1. La5YO9 in P3m1, Zr substituting for La (site 1 of 5), 6.67% Zr: GGA-PBE (remark: doubtful) net spin magnetization integrated over the cell 0.401 μ_B, largest local magnetic moment (spin contribution) 0.034 μ_B
2. rhombohedral ZnCoAsBr(11-20) surface in R3m, rhombohedral, slab thickness = 5.3 Å: GGA-PBEsol calculated energy gap 0.00 eV
3. monoclinic Al4N2SbP in Pm, monoclinic: r²SCAN density of electronic states g(E) within roughly 0.4 eV on either side of the Fermi level 0.112 states/eV per atom
4. La4BiSb in I4mm, (100) surface, 7.0 Å film: GGA-PBE specific surface energy 0.77 J m-2
5. hexagonal Pb2PtLi6 in P-62m, hexagonal: GGA-PBEsol a 7.767 Å, lattice parameter c 3.136 Å
6. L10 ZnNi in P4/mmm, tetragonal: GGA-PBE density of electronic states g(E) within roughly 0.4 eV on either side of the Fermi level 0.390 states/eV per atom
7. alpha-lead difluoride(010) surface, slab thickness = 9.6 Å: LAK E_vac − E_CBM 1.59 eV
8. rhombohedral ZrHf4N5 in R-3m, rhombohedral: AM05 density of electronic states g(E) within roughly 0.4 eV on either side of the Fermi level 0.299 states/eV per atom
9. rhombohedral BiSnSbTe4 in R3m, rhombohedral, 2D slab, 2L: rVV10 electron band mass 0.10 m_e
10. monoclinic Al6As4SbP(010) surface in Cm, monoclinic, slab thickness = 18.4 Å: GGA-PBE specific surface energy 0.72 J m-2
11. hexagonal gallium(II) sulfide in P6_3mc, hexagonal, 2D slab, 2L: PBE0@PBE calculated energy gap 3.48 eV [experiment: GaS (beta-GaS, hexagonal layered, P63/mmc): band gap = 2.44 eV (few layers, 10.3 nm, spectroscopic imaging ellipsometry)]
12. monoclinic NbTaPdS6 in Cm, monoclinic: DFT-LDA density of electronic states g(E) within roughly 0.4 eV on either side of the Fermi level 0.173 states/eV per atom